Calculated properties

At the PBE level, Ge3SnTe4 [Pm, No. 6] (remark: doubtful: the gap is so narrow that the bands may be crossed or inverted) shows a computed E_gap of 0.1 eV.
At the PBEsol level, anatase-type O2Zr (ε_biax = -1% in the (001) plane) shows a static dielectric constant κ of 15. As measured, unstrained O2Zr (phase not stated) has a static permittivity of 25 (approximate value).
According to EAM (force field), AgAlCo [P3m1, No. 156] (ε_biax = +2.4% in the (0001) plane) has a strain energy of 11.57 meV atom⁻¹ and a mean in-plane stress (negative in compression) of 4.904 GPa.
According to EAM (force field), Cu5Ni2 [C2/m, No. 12] (+3.6% biaxial strain parallel to (001), zero out-of-plane strain) has a strain energy of 25.39 meV atom⁻¹ and a mean in-plane stress (negative in compression) of 8.732 GPa.
At the r²SCAN level, GeReTi [P-62m, No. 189] (+2% [11-20] uniaxial strain) shows a strain averaged over the two transverse directions of -0.625 %.
According to PBE, LuO7Si2Y [C2, No. 5] (ε_biax = -0.75% in the (001) plane) has an atomic volume of 13 Å³ per atom.
At the r²SCAN level, As8Hf3Si3 [Imm2, No. 44] shows a D(E) averaged from about 0.4 eV below to about 0.4 eV above EF of 0.309 states/eV per atom.
At the SevenNet-l3i5 (machine-learned potential) level, BiNaO2 [P63/mmc, No. 194] shows an atomic volume of 19 Å³ per atom. Experimentally, BiNaO2 (C2/c) has a volume of 15.60 Å³/atom (diffraction).
At the HSE06@PBE level, HgMgS4Zn2 [P3m1, No. 156] (ε_biax = -1.2% in the (0001) plane) shows a computed E_gap of 1.8 eV.
According to PBE, AlPt3 [Pm-3m, No. 221] has an atomic volume of 15 Å³ per atom.
At the PBE level, VMn5P4 [Cmc21] shows a maximum local spin moment of 2.510 μB.
According to r²SCAN, HfSiC2 [R3m] (remark: doubtful) has an electron effective mass of 0.64 m₀.
According to PBE, Al3GaSb2As2 [Pmm2] (remark: doubtful: it includes the strain energy of another functional's geometry) has a formation energy from the elements of -0.3 eV/atom.
At the PET-OMat-S (machine-learned potential) level, TaIrCo2 [P4/mmm] shows a lowest optical-branch frequency at the BZ center (negative for an imaginary mode) of 120.6 1/cm.
According to PBEsol, Pb2ZrSnO6 [Pmm2] has an atomic volume of 14 Å³ per atom.
According to PBEsol, Ge2SeTe [R3m, No. 160] (ε_biax = -3% in the (0001) plane) has an atomic volume of 23 Å³ per atom.
According to LDA, zinc-blende BeS [F-43m] has an atomic volume of 14 Å³ per atom.
According to PET-OMat-S (machine-learned potential), InLa2NiSb4 [P-4m2, No. 115] has a formation energy from the elements of -0.6 eV/atom.
According to PBE, MoO4W [P-6m2, No. 187] has an electron effective mass of 0.64 m₀.
According to PBE+D3, Au2CdGeO4 [P-3m1] has a D(E) averaged from about 0.2 eV below to about 0.2 eV above EF of 0.548 states/eV per atom.
At the rev-vdW-DF2 level, Bi2O2Te [R3m, No. 160] (at 6 GPa) shows a unit-cell parameter a of 3.815 angstrom, a c of 23.23 angstrom, a density ρ of 9.829 g cm⁻³, a mean NN distance of 2.536 angstrom, a shortest bond length from Te to its first coordination sphere of 2.944 angstrom and a longest Te bond length in the first coordination shell of 2.944 angstrom.
At the r2SCAN+rVV10 level, MoSSe [P-6m2, No. 187] (remark: doubtful: it includes the strain energy of another functional's geometry) shows a formation energy from the elements of -0.9 eV/atom.
At the r2SCAN+D3(BJ) level, MoSTe [R3m] (+1% uniaxial strain along [1-100]) shows a unit-cell parameter a of 3.373 angstrom, a c of 19.47 angstrom, a density ρ of 6.676 g cm⁻³, a mean NN distance of 2.519 angstrom, a shortest bond length from Te to its first coordination sphere of 2.707 angstrom and a longest Te bond length in the first coordination shell of 2.715 angstrom.
According to HSE06@PBE, GaInO3 [C2/m, No. 12] (at 16 GPa) has a computed E_gap of 3.5 eV. Experimentally, GaInO3 (β-Ga2O3 type, C2/m) at ambient pressure has a band gap of 3.3 eV (approximate).